Computed values

At the DFT (LDA) level, CaCu5-type LaNi5 [P6/mmm] shows a net spin moment of 0.15 μ_B/atom. According to DFT-r2SCAN, MgFeO2 [R-3m] has a DOS near EF (about ±0.2 eV) of 0.436 states/eV per atom, a ⟨vF⟩ of 1.974 10⁵ m/s, an electron spin polarization in an energy window around EF of -100 % and a maximum spin magnetic moment on a single atom of 3.641 Bohr magnetons. At the DFT-PBE level, PtZrP2 [P4/nmm] shows a V/N of 16.3 A^3/atom. As measured, PbAs2S4 (Pnma) has a volume of 23.16 Å³/atom (diffraction). At the DFT-PBE level, PbAs2S4 [Pnma] shows a V/N of 23.7 A^3/atom. At the HSE06@PBE level, InGaAl4N6 [Cm] (+1.6% biaxial strain in (100), no Poisson relaxation) shows a theoretical Eg^dir of 3.546 eV. According to DFT-PBEsol, a sheet of VSSe (cell parameters taken from MoSSe) has a net spin moment of 0.29 μ_B/atom. When SiC (R3m) is measured, the volume is 10.33 Å³/atom (diffraction). At the GFN1-xTB (tight binding) level, SiC [Cm] shows a V/N of 11.9 A^3/atom. According to DFT-PBEsol, Hf5Nb3C8 [P4/mmm] (P4/mmm site ordering, fraction of unlike pairs = 50%) has a DOS near EF (about ±0.4 eV) of 0.259 states/eV per atom and a relative energy taking the P4/mmm atomic ordering with 17% unlike-species pairs as zero of -7.985 meV/atom. According to DFT-PBEsol, Sc2TiBiO6 [R3] (+2.4% biaxial strain in (11-20), no Poisson relaxation) has a maximum spin magnetic moment on a single atom of 0.324 Bohr magnetons and a mean in-plane stress (negative in compression) of 7.015 GPa. According to DFT-PBE, RbKDy2S4 [C2/m] has an average nearest-neighbor distance at the 6-coordinate Dy site of 2.778 Å. According to TPSS, CoMn [Pm-3m] has a theoretical electronic band gap of 0.00 eV. According to DFT-r2SCAN, Co3Ni4Cu3 [P3m1] ((0001)-plane biaxial strain: +1%) has a theoretical electronic band gap of 0.00 eV. As measured, WO3 (Pm-3m) has a formation enthalpy of -843 kJ/mol, or -2.18 eV/atom (ReO3 type). According to DFT (LDA), ReO3-type WO3 has a formation energy from the elements of -2.52 eV per atom. At the DFT-PBEsol level, ZrRu3C [Pm-3m] shows a DOS near EF (about ±0.2 eV) of 0.292 states/eV per atom. At the DFT-PBEsol level, Rb2Ni3S4 [Fmmm] (-2.25% [010] uniaxial strain, lateral dimensions fixed) shows a lowest Γ-point phonon frequency excluding acoustic modes (imaginary reported as negative) of 73.57 cm-1. At the r2SCAN+rVV10 level, orthorhombic ZnSiN2 [Pna21] (+1.5% uniaxial strain along [100]) shows a hole eff. mass (directional harmonic avg.) of 1.136 m_0. At the EAM (force field) level, Au3Fe [C2/m] shows an incompressibility of 176 GPa. When SrV3O7 (Pmmn) is measured, a = 5.295, b = 10.534, c = 5.295 Å (225 K, diffraction, on the paper's own axes). At the PBE+U level, SrV3O7 [Pmmn] shows a lattice parameter a of 5.379 Å, a lattice parameter b of 10.60 Å and a lattice constant c of 5.655 Å. At the rev-vdW-DF2 level, ScGe2SbTe5 [P3m1] shows a formation energy from the elements of -0.41 eV per atom. According to PBE+D3(BJ), Nb2W2SSe7 [Pm] ((001)-plane biaxial strain: +2%) has a DOS near EF (about ±0.4 eV) of 0.446 states/eV per atom, a strain energy per atom of 9.663 meV/atom and a mean in-plane stress (negative in compression) of 3.855 GPa. According to PET-OMAD-S (machine-learned potential), V3NbC3Si [Immm] has a V/N of 10.8 A^3/atom. At the DFT-PBEsol level, Zn2SSe [P3m1] (+2.4% biaxial strain in the (0001) plane) shows a strain energy per atom of 9.765 meV/atom and a mean in-plane stress (negative in compression) of 3.174 GPa. According to PBE+U, Cs2RbMn2F9 [P63/mmc] has a V/N of 19.1 A^3/atom. According to PET-OMat-S (machine-learned potential), Ti2Mo2C3 [R3m] ((0001)-plane biaxial strain: +1%) has a strain energy per atom of 3.373 meV/atom and a mean in-plane stress (negative in compression) of 4.340 GPa.